DFT results

Ca2SeF2 [P-3m1, no. 164], at the lattice parameters of Ca2SF2 by DFT-HSE06 => bulk modulus K 82 GPa
BiAt3 [R-3, no. 148] by r2SCAN+D3(BJ) => second-order elastic constant C13 6.14 GPa, second-order elastic constant C33 18.86 GPa, second-order elastic constant C44 5.65 GPa, VRH Poisson's ratio 0.261
BaRuO4 [I41/amd] by DFT-r2SCAN => strong optical absorption onset E_onset at 10 μm⁻¹ 3.347 eV, optical reflectance for 589 nm light 13.29 %, index of refraction at 589 nm 2.147, Im(ñ) at 589 nm 0.037, index of refraction at 193 nm 1.642, Im(ñ) at 193 nm 1.045
NbWCo8 [P4/m] by WC (remark: doubtful: it includes the strain energy of another functional's geometry) => formation enthalpy 0.02 eV per atom
Co4ZnGa3 [R-3m, no. 166] by PBEsol+DMFT => long-time d-shell moment in the paramagnet (maximum over sites) 0.124 μ_B, largest instantaneous d-shell magnetic moment 1.365 μ_B, mass enhancement m*/m 1.465
NbMnIrAl [F-43m] by r2SCAN+rVV10 => atomic volume 14.0 Å^3/atom
Ti3MoCo2Si3 [Amm2, no. 38], (001) plane strained biaxially by +2%, remaining dimensions unchanged by r2SCAN+rVV10 => density of states within about 0.2 eV of the Fermi energy 0.579 states/eV per atom
Ti3Rh [Cmcm, no. 63] by DFT-HSE06 => bulk modulus K 160 GPa
La2Ir4GeSi3 [P-4m2, no. 115], (001) plane strained biaxially by -3.6%, remaining dimensions unchanged by DFT-PBEsol (remark: doubtful) => density of states within about 0.2 eV of the Fermi energy 0.564 states/eV per atom
PbSrInSbO6 [F-43m] by MACE-MPA-0 (machine-learned potential) (remark: without LO-TO splitting) => maximum zone-center phonon frequency (no LO-TO splitting) 748 cm⁻¹
Ca2Cu3PdGe2P2 [C2, no. 5], (001) plane strained biaxially by +0.8% by DFT-PBEsol => atomic volume 16.4 Å^3/atom
Y3Au2Cd3 [P-62m] by PET-OMat-S (machine-learned potential) => Hill shear modulus 24.47 GPa, Hill-averaged Young's modulus 65.08 GPa, second-order elastic constant C11 95.23 GPa, second-order elastic constant C12 56.49 GPa, second-order elastic constant C13 46.95 GPa, second-order elastic constant C33 85.51 GPa
BaBi2O6 [P-31m, no. 162] by DFT-PBEsol => formation enthalpy -1.43 eV per atom
V2MoO8 [Cmm2, no. 35], uniaxial ε_[100] = +1.5%, ε⊥ = 0 by DFT-r2SCAN => calculated electronic band gap 1.09 eV
BiSeI (bismuth selenide iodide) [P21/m, no. 11] by DFT (LDA) => calculated minimum direct energy gap 1.224 eV [measured: BiSeI (Pnma): smallest direct gap = 1.39 eV (film, room-temperature photoluminescence peak)]
LaAlSe2 [Cm, no. 8], pressure: 6 GPa by SCAN+rVV10 => optical transition energy (median) 2.963 eV